DFT results

* NiZrO3 (space group R-3): PBEsol+SOC largest local spin magnetic moment μ$_{spin}$ 1.548 μ_B, maximum on-site orbital magnetic moment (absolute value) 0.158 μ_B
* CuGeF6 (space group P-1), -1.5% biaxial strain in the (001) plane: WC largest local spin magnetic moment μ$_{spin}$ 0.721 μ_B
* RbOsF$_6$ (space group No. 166): SCAN largest local spin magnetic moment μ$_{spin}$ 2.172 μ_B
* CdI2-type vanadium diiodide, uniaxial strain ∥ [1$\bar{1}$00]: +3%, transverse dimensions constant: rVV10 largest local spin magnetic moment μ$_{spin}$ 2.787 μ_B, strain-induced change in total energy 5.314 meV/atom, applied uniaxial stress (σ > 0 for tension) 1.722 GPa
* LiRuF6 (space group P312), +3% biaxial strain in the (11-20) plane: PBEsol largest local spin magnetic moment μ$_{spin}$ 1.718 μ_B, strain-induced change in total energy 3.669 meV/atom, mean in-plane stress (negative in compression) 1.510 GPa
* MgVO$_3$ (space group No. 63), uniaxial strain ∥ [001]: -3%, transverse dimensions constant: rSCAN largest local spin magnetic moment μ$_{spin}$ 1.007 μ_B
* YCrF$_6$ (space group No. 225): LDA largest local spin magnetic moment μ$_{spin}$ 2.764 μ_B
* Mn$_4$Pd$_3$Cu (space group No. 123): LDA (remark: not the ground state) largest local spin magnetic moment μ$_{spin}$ 3.879 μ_B
* Sr$_2$Mn$_2$OTe$_2$F$_2$ (space group No. 139), uniaxially strained by -1.5% along [110]: r2SCAN+rVV10 largest local spin magnetic moment μ$_{spin}$ 4.110 μ_B, strain-induced change in total energy 1.418 meV/atom, applied uniaxial stress (σ > 0 for tension) -1.535 GPa
* MgV$_2$Br$_6$ (space group No. 12), using the MgV$_2$Cl$_6$ cell parameters: HSE06+D3(BJ) largest local spin magnetic moment μ$_{spin}$ 2.651 μ_B
* AcCuTeO$_6$ (space group No. 149): mBEEF largest local spin magnetic moment μ$_{spin}$ 0.978 μ_B
* Ca$_5$VO$_6$ (space group No. 12), uniaxially strained by -2% along [010]: HSE06 (remark: not the ground state) largest local spin magnetic moment μ$_{spin}$ 2.457 μ_B, strain-induced change in total energy 3.370 meV/atom, applied uniaxial stress (σ > 0 for tension) -4.164 GPa
* RbFeO$_6$Cl (space group No. 149): PBE0 largest local spin magnetic moment μ$_{spin}$ 1.823 μ_B
* BaSr2NiO4 (space group C2/c): PBEsol+SOC largest local spin magnetic moment μ$_{spin}$ 1.253 μ_B, maximum on-site orbital magnetic moment (absolute value) 0.103 μ_B
* Ru5Co (space group P4/mmm): r2SCAN (remark: doubtful) largest local spin magnetic moment μ$_{spin}$ 1.870 μ_B
* MnPtCl$_6$ (space group No. 148): r2SCAN (remark: doubtful: two programs disagree under PBEsol) largest local spin magnetic moment μ$_{spin}$ 4.466 μ_B
* AgMnInTe$_3$ (space group No. 1): HSE06 largest local spin magnetic moment μ$_{spin}$ 4.603 μ_B
* K2NiF2Br2 (space group C2/m): r2SCAN largest local spin magnetic moment μ$_{spin}$ 1.631 μ_B
* ruthenium(III) bromide (space group No. 12): r2SCAN largest local spin magnetic moment μ$_{spin}$ 0.809 μ_B [measured: RuBr3 (BiI3-type honeycomb, R-3): ordered moment = 0.74 μB (for Ru, 3 K, neutron powder diffraction)]
* AgMnAlTe$_3$ (space group No. 1): MS-PBEl largest local spin magnetic moment μ$_{spin}$ 4.335 μ_B
* Ti4N (space group Pm-3m), on the lattice of Zr4N: r2SCAN+SOC largest local spin magnetic moment μ$_{spin}$ 0.991 μ_B, maximum on-site orbital magnetic moment (absolute value) 0.018 μ_B
* NaTbO$_2$ (space group No. 141), +0.5% biaxial strain parallel to (001): PBEsol largest local spin magnetic moment μ$_{spin}$ 5.814 μ_B, strain-induced change in total energy 0.476 meV/atom, mean in-plane stress (negative in compression) 1.147 GPa
* Ba2LaRuO6 (space group R-3): rev-vdW-DF2+SOC (remark: not the ground state) largest local spin magnetic moment μ$_{spin}$ 1.922 μ_B, maximum on-site orbital magnetic moment (absolute value) 0.032 μ_B [measured: Ba2LaRuO6 (P-1): ordered moment = 1.96 μB (powder, for Ru, neutron diffraction)]
* Rb$_2$MnCl$_4$Br$_2$ (space group No. 139): RS-DDH largest local spin magnetic moment μ$_{spin}$ 3.340 μ_B